First-principles data

## Ba<sub>2</sub>ZnGaAsO<sub>3</sub> (space group P2<sub>1</sub>/c)
an optimally tuned hybrid with spin-orbit coupling results
calculated energy gap: 1.47 eV

## LiInO<sub>2</sub> (space group C2/m)
HSE06 results
calculated energy gap: 3.45 eV
observed: LiInO2 (tetragonal, I41/amd): band gap = 4.0 eV (powder, UV-vis diffuse reflectance)

## Zn<sub>2</sub>Al<sub>2</sub>S<sub>5</sub> (space group I-4m2)
r²SCAN results
calculated energy gap: 1.98 eV

## rock-salt SnTe (space group Fm-3m)
HSE06 with spin-orbit coupling results
calculated energy gap: 0.07 eV
observed: band gap = 0.3 eV (0 K)

## BaSc2Te4 (space group Cmcm)
HSE06 results
calculated energy gap: 0.83 eV

## LuPaO<sub>4</sub> (space group I4<sub>1</sub>/amd)
HSE06 results
calculated energy gap: 4.37 eV

## BiOF (space group Pbcm)
HSE06 results
calculated energy gap: 4.46 eV
observed: BiOF (P4/nmm): band gap = 3.64 eV

## Cs<sub>2</sub>AgBiSe<sub>3</sub> (space group P2<sub>1</sub>3)
r2SCAN+rVV10 results
calculated energy gap: 1.64 eV

## CuBi (space group Pmma)
r²SCAN results
calculated energy gap: 0.00 eV
observed: CuBi (NiAs type, P63/mmc): band gap = 0 eV (a metal, no gap)

## ZrCoNiAl (space group F-43m)
r²SCAN results
calculated energy gap: 0.00 eV

## Ca2Al2O5 (space group Pmna)
HSE06 results
calculated energy gap: 2.62 eV

## Hf<sub>21</sub>TlSn<sub>3</sub>GeC<sub>14</sub>Sb<sub>10</sub> (space group R3)
r²SCAN results
calculated energy gap: 0.00 eV

## CaAl2SiO6 (space group P-1)
HSE06 results
calculated energy gap: 6.81 eV

## Cs3PbLa4Ta5O21 (space group P1)
HSE06 results
calculated energy gap: 4.28 eV

## CaAl<sub>2</sub>Te<sub>4</sub> (space group I422)
HSE06 results
calculated energy gap: 2.09 eV

## Cd<sub>2</sub>ScTaO<sub>6</sub> (space group P-31c)
HSEsol results
calculated energy gap: 4.37 eV

## ordered Mg<sub>0.2</sub>Cd<sub>0.4</sub>Zn<sub>0.4</sub>Se (space group I-4m2)
HSE06 results
calculated energy gap: 2.09 eV

## Ba<sub>7</sub>CuAl<sub>17</sub>Se<sub>32</sub> (space group P1)
HSE06 results
calculated energy gap: 2.78 eV

## Ba<sub>3</sub>TiO<sub>5</sub> (space group P4/ncc)
DD-r2SCANH with spin-orbit coupling results
calculated energy gap: 5.39 eV

## bismuthinite (Bi<sub>2</sub>S<sub>3</sub>)
HSE06 results
calculated energy gap: 1.77 eV
observed: band gap = 1.3 eV (orthorhombic)

## ordered MgTe<sub>0.25</sub>Se<sub>0.75</sub> (space group P4/nmm)
G0W0 with spin-orbit coupling results
calculated energy gap: 2.45 eV

## KMgSnSbO<sub>6</sub> (space group P-3)
r2SCAN+rVV10 results
calculated energy gap: 3.27 eV

## HfTiIn<sub>5</sub> (space group Cmmm)
r²SCAN results
calculated energy gap: 0.00 eV

## BaZr8Te9 (space group P-6m2)
r²SCAN results
calculated energy gap: 0.00 eV

## InI (space group Cmcm)
HSE06 results
calculated energy gap: 1.41 eV

## enargite-type Cu<sub>3</sub>PS<sub>4</sub>
HSE06 results
calculated energy gap: 2.25 eV

## CaLuGaO4 (space group Pnma)
HSE06 results
calculated energy gap: 5.17 eV

## ScAl3N4 (space group Amm2)
r²SCAN results
calculated energy gap: 3.37 eV

## ordered Na<sub>0.5</sub>Li<sub>0.5</sub>ZnAs (space group I-42d)
G0W0 with spin-orbit coupling results
calculated energy gap: 1.04 eV

## CaIr<sub>2</sub>Sn (space group Cmcm)
r²SCAN results
calculated energy gap: 0.00 eV

## Sc<sub>2</sub>Ru<sub>3</sub>RhAl<sub>4</sub> (space group P3m1)
r²SCAN results
calculated energy gap: 0.00 eV

## Nb<sub>6</sub>As<sub>2</sub>S<sub>7</sub> (space group P-62m)
B3LYP results
calculated energy gap: 0.00 eV